Calculated properties

| Formula | Symmetry | System | observed | Functional | Remark | Result |
|---|---|---|---|---|---|---|
| KHSe<sub>3</sub> | No. 2 | neutral fluorine interstitial, 30 atoms per supercell | - | GGA-PBEsol | - | max. displacement of host atoms 1.274 Å |
| Ni<sub>4</sub>AuZn<sub>3</sub> | No. 51 | neutral nickel-on-zinc antisite defect (site 3 of 3), relative to the pure elements, supercell of 32 atoms | - | HSE | doubtful: it includes the strain energy of another functional's geometry | formation energy 1.05 eV |
| TaMoSe<sub>4</sub> | No. 6 | isolated sheet, thickness 1 layer | - | DFT-LDA | - | density of states within about 0.2 eV of the Fermi energy 0.583 states/eV per atom |
| MgTl2SiSe4 | I-42m | - | - | AM05 | without LO-TO splitting | highest optical phonon frequency at Γ 410 cm-1 |
| Mg<sub>2</sub>Cd<sub>2</sub>S<sub>3</sub>Se | No. 123 | - | - | PET-OMat-S (machine-learned potential) | - | formation enthalpy -0.91 eV atom⁻¹ |
| SrCa<sub>2</sub>Pd<sub>2</sub> | No. 127 | neutral missing palladium atom, 30 atoms per supercell | - | HSE | - | density of states within about 0.4 eV of the Fermi energy 0.409 states/eV per atom |
| Ca4IrO6 | R-3c | Sr substituting for Ca (8-fold site), 1 in 16 | - | GGA-PBEsol | - | total magnetization of the cell 4 Bohr magnetons; maximum local spin moment 0.484 Bohr magnetons |
| Sr<sub>2</sub>Pt<sub>4</sub>NiSi<sub>3</sub> | No. 115 | neutral missing silicon atom (5-fold site), 30 atoms per supercell | - | r²SCAN | - | density of states within about 0.4 eV of the Fermi energy 0.615 states/eV per atom |
| MgSc<sub>3</sub>Zn | No. 63 | - | - | HSE | doubtful: it includes the strain energy of another functional's geometry | formation enthalpy -0.14 eV atom⁻¹ |
| Cd2SSe | Pm | In substituting for Cd (site 1 of 6), 1 in 12 | - | HSE | - | theoretical largest gap near E<sub>F</sub> 1.405 eV; theoretical energy gap between occupied and unoccupied states 0.000 eV |
| (110)-oriented NbFeIrAl surface | No. 216 | slab thickness = 8.6 Å | - | HSE | doubtful | work function Φ 4.72 eV |
| Cu<sub>2</sub>NiSiO<sub>5</sub> | No. 12 | - | - | PBEsol+DMFT | - | largest long-lived d-shell local moment in the paramagnetic state 1.889 Bohr magnetons; largest unscreened (instantaneous) d-shell local moment 1.918 Bohr magnetons |
| FeMnAl<sub>2</sub> | No. 123 | neutral iron-on-manganese antisite defect, relative to the pure elements, supercell of 32 atoms | - | PET-OMat-S (machine-learned potential) | - | formation energy -0.01 eV |
| (110)-oriented InNiBi surface | No. 216 | slab thickness = 9.0 Å | - | DFT-LDA | - | density of states within about 0.2 eV of the Fermi energy 0.384 states/eV per atom |
| hexagonal Lu<sub>2</sub>O<sub>3</sub> | - | - | Lu2O3 (Ia-3): bulk modulus = 161 GPa (powder, sonic resonance) | MACE-MPA-0 (machine-learned potential) | - | bulk modulus 165 GPa |
| Na<sub>8</sub>Mo<sub>2</sub>N<sub>4</sub>SO<sub>3</sub> | No. 1 | - | - | HSE | doubtful: the cell and its end members may not have kept one structure | E<sub>mix</sub> (ref. Na<sub>4</sub>MoN<sub>2</sub>O<sub>2</sub> and Na<sub>4</sub>MoN<sub>2</sub>S<sub>2</sub>, both P-1) 16.67 meV/atom |
| (001)-oriented VMo<sub>2</sub> surface | No. 139 | slab thickness = 4.6 Å | - | PET-OMat-S (machine-learned potential) | - | surface formation energy 3.13 J/m2 |
| (100)-oriented Ca<sub>3</sub>HfZr<sub>2</sub>N<sub>6</sub> surface | No. 12 | slab thickness = 7.0 Å | - | HSE | - | theoretical E<sub>gap</sub> 1.77 eV |
| W<sub>3</sub>VS<sub>7</sub>Te | No. 1 | - | - | optB88-vdW | doubtful | density of states within about 0.4 eV of the Fermi energy 0.333 states/eV per atom |
| Mg3ZnIn2 | P4/mmm | (110) surface, 8.9 Å film | - | r²SCAN | - | surface formation energy 0.69 J/m2 |
| W<sub>3</sub>MoS<sub>5</sub>Te<sub>3</sub> | No. 156 | neutral missing tellurium atom (site 1 of 3), relative to the pure elements, supercell of 36 atoms | - | MS1 | doubtful: it includes the strain energy of another functional's geometry | formation energy 1.84 eV |
| Sn2NiF6 | P-3 | - | - | HSE | - | formation enthalpy -2.25 eV atom⁻¹ |
| (10-10)-oriented Zr<sub>6</sub>PdSe<sub>2</sub> surface | No. 189 | slab thickness = 19.3 Å | - | HISS | - | density of states within about 0.2 eV of the Fermi energy 0.568 states/eV per atom |
| (110)-oriented Hf<sub>4</sub>IrAu surface | No. 123 | slab thickness = 6.8 Å | - | GGA-PBEsol | - | work function Φ 3.95 eV |